Simulation summary

| crystal | symmetry | system | method | work function [eV] | measured |
|---|---|---|---|---|---|
| Sr4Nb3O10 | P21/c | (001) surface | r²SCAN+rVV10 | 2.30 | - |
| TaGe | P2_13, no. 198 | (2 0 1) surface plane | DFT (PBEsol) | 4.38 | - |
| alpha-Ti2O3 | - | (11-20) surface plane | r²SCAN+rVV10 | 3.84 | Ti2O3 (R-3c): work function 3.9 eV (single crystal, (10-12) face, UHV cleaved) |
| Hf2MoIn | Fm-3m, no. 225 | (1 1 1) surface plane | r2SCAN meta-GGA | 4.00 | - |
| Hf5Te | C2/m, no. 12 | (0 0 1) surface plane | r2SCAN meta-GGA | 3.87 | - |
| Ta2Ga | I4/mcm, no. 140 | (1 1 1) surface plane | r2SCAN meta-GGA | 4.27 | - |
| Cr2Mn3Ga | P-3m1, no. 164 | (11-20) surface plane | r2SCAN meta-GGA | 4.43 | - |
| AlB2-type TiB2 | P6/mmm, no. 191 | (10-11) surface plane | r2SCAN meta-GGA | 4.52 | TiB2 (P6/mmm): work function 3.95 eV (probably effective work function, thermionic emission) |
| Zr5Sb3N | P6_3/mcm, no. 193 | (10-10) surface plane | r2SCAN meta-GGA | 4.17 | - |
| Sc6ReSb2 | P-62m | (10-10) surface | r²SCAN+rVV10 | 3.25 | - |
| CaSn3 | Pm-3m, no. 221 | (1 1 1) surface plane | r2SCAN meta-GGA | 3.60 | - |
| Y3InN | Pm-3m, no. 221 | (1 1 0) surface plane | r²SCAN+rVV10 | 2.81 | - |
| yuanjiangite (AuSn) | - | (10-12) surface plane | r2SCAN meta-GGA | 4.65 | - |
| Mg2HfTa3N6 | P6_3/mcm, no. 193 | (11-20) surface plane | r2SCAN meta-GGA | 3.38 | - |
| Y2CuIn8 | P4/mmm, no. 123 | (1 1 2) surface plane | r2SCAN meta-GGA | 4.00 | - |
| LuNiGa2 | Cmcm, no. 63 | (0 1 0) surface plane, nonmagnetic calculation | r2SCAN meta-GGA | 3.23 | - |
| ZrPd2Zn | Pmmn, no. 59 | (0 2 1) surface plane | r2SCAN meta-GGA | 4.24 | - |
| Sc4TiN4 | R-3m | (10-17) surface | r2SCAN meta-GGA | 2.82 | - |
| antiperovskite Sc3InN | Pm-3m | (110) surface | r2SCAN meta-GGA | 2.79 | - |
| Sc2RhGa8 | P4/mmm, no. 123 | (1 0 1) surface plane | r2SCAN meta-GGA | 4.13 | - |
| ThPdSi | I4_1md, no. 109 | (1 1 0) surface plane | r2SCAN meta-GGA | 3.68 | - |
| Rh2NbIn | I4/mmm, no. 139 | (1 1 2) surface plane | r²SCAN+rVV10 | 4.48 | - |
| PtCuIn4 | P4/mmm, no. 123 | (1 0 1) surface plane | r2SCAN meta-GGA | 4.13 | - |
| SrAl4 | I4/mmm, no. 139 | (1 1 2) surface plane | r²SCAN+rVV10 | 3.85 | SrAl4 (body-centred tetragonal, I4/mmm): work function 3.05 eV (film, (001) face, UPS secondary electron cutoff) |
| LuRh3C | Pm-3m, no. 221 | (1 1 0) surface plane | r2SCAN meta-GGA | 3.87 | - |
| ScPtZn2 | Pmmn, no. 59 | (0 0 1) surface plane | r2SCAN meta-GGA | 4.36 | - |
| Hf2OsIr | Fm-3m, no. 225 | (2 1 1) surface plane | r²SCAN+rVV10 | 3.97 | - |
| NiPtAl2 | P4/mmm, no. 123 | (1 0 2) surface plane, nonmagnetic calculation | r2SCAN meta-GGA | 4.83 | - |
| Th5AsSe4 | Immm | (105) surface | r2SCAN meta-GGA | 2.69 | - |
| Ti2Cu3 | P4/nmm, no. 129 | (1 0 0) surface plane | r2SCAN meta-GGA | 3.87 | - |
| YNiGa2 | Cmcm, no. 63 | (0 1 0) surface plane, nonmagnetic calculation | r2SCAN meta-GGA | 2.85 | - |
| Pd2AuTe6 | P-31m | (2-1-11) surface | r²SCAN+rVV10 | 5.14 | - |